According to r2SCAN+D4, a freestanding sheet of BiSbSeTe$_{2}$ (R3m, no. 160) (3L) has a theoretical bandgap of 0.41 eV.

According to r2SCAN, In3As2Sb (I-4m2) has a theoretical bandgap of 0.00 eV.

At the PBE level, the neutral B interstitial ($\mathrm{B_{i}}$) in hollandite-type KIr$_{4}$O$_{8}$ (I4/m, no. 87) (simulation box of 26 atoms) shows an electronic density of states near the Fermi level (within about 0.4 eV) of 0.463 states/eV per atom.

At the r2SCAN+rVV10 level, the (010) surface of La2ScInO6 (P21/c) (8.8 Å film) (remark: doubtful: it includes the strain energy of another functional's geometry) shows a surface energy per unit area of 1.42 J/m².

According to PBE+D4, ZnAl6SiN8 (Pm) has a theoretical maximum bandgap in the neighbourhood of the Fermi energy of 3.374 eV and a theoretical energy gap between occupied and unoccupied states of 3.374 eV.

According to PBE, a neutral Nb vacancy ($\mathrm{V_{Nb}}$) (site 2 of 4) in HfTaNb$_{4}$N$_{6}$ (Amm2, no. 38) (simulation box of 24 atoms) has an electronic density of states near the Fermi level (within about 0.4 eV) of 0.278 states/eV per atom.

At the PBEsol level, MgB$_{2}$TiO$_{6}$ (R-3, no. 148) shows a cell length a of 4.656 Å and a c-axis length of 14.52 Å.

At the optB88-vdW level, WTiO$_{4}$ (Cmmm, no. 65) shows a theoretical bandgap of 0.00 eV.

At the PBE level, the (1 1 0) surface of c-BAs (t$_{film}$ = 6.7 Å) shows an ionization potential (IP) of 5.22 eV.

At the PBE level, the (1 1 0) surface of chalcopyrite CuGaSe$_{2}$ (I-42d, no. 122) (t$_{film}$ = 4.0 Å) shows an electron affinity (EA) of 3.76 eV. Experimentally, CuGaSe2 (I-42d) has an electron affinity of 4 eV.

According to r2SCAN+rVV10, a neutral W-on-Se antisite (site 1 of 3) in W2SSe3 (P3m1) (24-atom cell) has a maximum site-projected spin moment of 1.412 μB.

At the EAM (force field) level, FeAl (Pm-3m, no. 221) shows an average volume per atom of 13.5 Å^3/atom. Experiment gives FeAl (Pm-3m) a volume of 12.32 Å³/atom (diffraction).

At the PBE+D3(BJ) level, a freestanding sheet of Ga$_{3}$SeS$_{2}$ (C2/m, no. 12) (2L) shows a theoretical minimum direct band gap of 1.807 eV.

At the PBE level, the (10-10) surface of h-MgO (P6$_{3}$/mmc, no. 194) (t$_{film}$ = 18.3 Å) shows an average nearest-neighbor distance ⟨d$_{NN}$⟩ of 2.016 Å, a film thickness measured between the outermost atomic centers of 16.20 Å and a smallest interatomic separation of 1.977 Å.

At the PBEsol level, Bi$_{2}$ScTiO$_{6}$ (R3, no. 146) shows a crystallographic density D$_{x}$ of 7.951 g/cm^3, an average nearest-neighbor distance ⟨d$_{NN}$⟩ of 2.077 Å, a cell length a of 5.746 Å, a c-axis length of 13.30 Å, a mean interatomic distance between scandium and its 6 nearest neighbouring atoms of 2.108 Å and a mean interatomic distance between titanium and its 6 nearest neighbouring atoms of 2.019 Å.

According to PBEsol, Si substituting for Sb in CuPt-ordered In2AsSb (R3m) (1 in 7) has a ΔE$_{sub}$ of 0.89 eV.

According to MACE-MPA-0 (machine-learned potential), the (100) surface of YNbO4 (P21) (5.1 Å film) (remark: doubtful) has a surface energy per unit area of 0.81 J/m².

According to MACE-MPA-0+D3(BJ) (machine-learned potential), the (10-10) surface of NaLi2H3 (P-3m1) (13.1 Å film) has a surface energy per unit area of 1.14 J/m².

At the HSE06@PBE level, substitutional Sn on the Zn site ($\mathrm{Sn_{Zn}}$) (site 2 of 2) in MgZn$_{4}$O$_{5}$ (I4/mmm, no. 139) (1 of 20 replaced) shows a theoretical maximum bandgap in the neighbourhood of the Fermi energy of 1.860 eV and a theoretical energy gap between occupied and unoccupied states of 1.355 eV. When Zn0.8Mg0.2O (alloy, wurtzite, P63mc) is measured, the optical gap is 3.75 eV (film, 300 K, nominal composition, Mg fraction 0.1725 by EDX, Tauc plot of absorption).

At the r2SCAN level, HfC (Immm, no. 71) shows a theoretical bandgap of 0.00 eV.

According to PBEsol, substitutional Mo on the Nb site ($\mathrm{Mo_{Nb}}$) in MgTaNbO$_{6}$ (P-42$_{1}$m, no. 113) (1 of 4 replaced) has a theoretical maximum bandgap in the neighbourhood of the Fermi energy of 1.871 eV and a theoretical energy gap between occupied and unoccupied states of 0.000 eV.

At the LDA level, cubic CdTe (F-43m, no. 216) shows a longitudinal acoustic velocity (polycrystalline average) of 3.318 km/s, a transverse sound velocity v$_{t}$ of the polycrystalline aggregate of 1.580 km/s and a θ$_{D}$^el of 164.8 K. Measurements on it find a longitudinal speed of sound of 3.08 km/s, a transverse speed of sound of 1.7 km/s (zincblende, 300 K) and a Debye temperature of 160.8 K (from elastic constants, limit T to 0 K).

At the SevenNet-l3i5 (machine-learned potential) level, TaMoN$_{2}$ (P-3m1, no. 164) shows a B$_{0}$ of 237 GPa.

At the PET-OMat-S+D3(BJ) (machine-learned potential) level, a neutral Te vacancy ($\mathrm{V_{Te}}$) in Mo$_{2}$Se$_{3}$Te (Pmm2, no. 25) (24-atom supercell, referenced to the pure elements) shows a formation energy E$_{f}$ of 2.79 eV.

At the PBEsol+D3(BJ) level, a freestanding sheet of Cd$_{2}$SbPS$_{6}$ (Cm, no. 8) (2L) shows a theoretical minimum direct band gap of 1.304 eV.

At the PBE level, the (11-20) surface of MgS$_{2}$ (R-3m, no. 166) (t$_{film}$ = 4.0 Å) shows a surface energy per unit area of 0.43 J/m².

According to PBEsol, the (11-20) surface of Ba2PtAuAs2 (P-6m2) (8.8 Å film) has an electron work function of 3.43 eV.

According to r2SCAN, substitutional Pb on the Sc site ($\mathrm{Pb_{Sc}}$) in ScGaAlInO$_{6}$ (R3, no. 146) (1 of 4 replaced) has a net spin magnetisation per cell of 1 μB and a maximum site-projected spin moment of 0.164 μB.

According to PBEsol, the (0 1 0) surface of AlB$_{3}$N$_{3}$P (Cm, no. 8) (t$_{film}$ = 7.0 Å) has an average nearest-neighbor distance ⟨d$_{NN}$⟩ of 1.554 Å, a film thickness measured between the outermost atomic centers of 6.391 Å and a smallest interatomic separation of 1.345 Å.

According to PBEsol, tetragonal Ge4 Hf1 Ni4 Pd2 V1 (I4mm) has an average volume per atom of 13.7 Å^3/atom.

At the PET-OMat-S (machine-learned potential) level, Ti$_{3}$Nb$_{2}$N$_{5}$ (Immm, no. 71) (remark: without LO-TO splitting) shows a highest phonon wavenumber at q = 0 (without LO–TO splitting) of 561 cm⁻¹.

At the PBEsol level, the (0 0 1) surface of Cr$_{2}$VAs$_{2}$I$_{2}$ (C2/m, no. 12) (t$_{film}$ = 6.1 Å) shows an average nearest-neighbor distance ⟨d$_{NN}$⟩ of 2.567 Å, a film thickness measured between the outermost atomic centers of 3.748 Å and a smallest interatomic separation of 2.451 Å.